Simulation summary

With GW (G₀W₀@HSE06), we obtain for monoclinic NaH2N [#11] a calculated bandgap energy of 5.21 eV. Calculations on D019 Fe3Sn [#194] ((0001) in-plane biaxial strain of -1.2%) with r2SCAN meta-GGA yield a calculated bandgap energy of 0.00 eV. With HSE06 hybrid DFT, we obtain for tetragonal BaSr2Y [#123] a calculated bandgap energy of 0.00 eV. With vdW-DF, we obtain for cubic LiYAuIn [#216] a calculated bandgap energy of 0.00 eV. Calculations on CuCoP [P4/nmm] with HSE06 hybrid DFT yield a calculated bandgap energy of 0.00 eV. With rev-vdW-DF2, we obtain for rhombohedral Ga2Al2BP5 [#160] ((10-10) in-plane biaxial strain of +0.5%) a calculated bandgap energy of 0.84 eV. With WC, we obtain for AuAg2In [F222] a calculated bandgap energy of 0.00 eV. With rev-vdW-DF2, we obtain for tetragonal TiAuIn2 [#123] (-3.6% [001] uniaxial strain) a calculated bandgap energy of 0.00 eV. Calculations on FeMn2CoAl2 [I4/mmm] with HSEsol yield a calculated bandgap energy of 0.00 eV. Calculations on CdHg4Te5 [I-4m2] with DFT (PBEsol) yield a calculated bandgap energy of 0.00 eV. Measurements on Hg0.8Cd0.2Te (alloy, F-43m) find a band gap of 0.16 eV (298 K, optical absorption). Calculations on tetragonal beryllium monosulfide (BeS) [#136] with HSE06 hybrid DFT yield a calculated bandgap energy of 4.27 eV. When BeS (F-43m) is measured, the band gap is 5.5 eV. Calculations on MgTiIrZn [F-43m] with r2SCAN+rVV10 yield a calculated bandgap energy of 0.00 eV. Calculations on rhombohedral NaAlSe2 [#166] with HSE06 hybrid DFT yield a calculated bandgap energy of 2.45 eV. Calculations on chalcopyrite magnesium silicon arsenide with B3PW91 yield a calculated bandgap energy of 2.28 eV. In the lab, it shows a band gap of 1.83 eV. With rVV10, we obtain for monoclinic CuSiS3 [#12] a calculated bandgap energy of 0.00 eV. With evGW@r2SCAN, we obtain for cubic ordered Mg0.75Hg0.25S [#215] a calculated bandgap energy of 3.85 eV.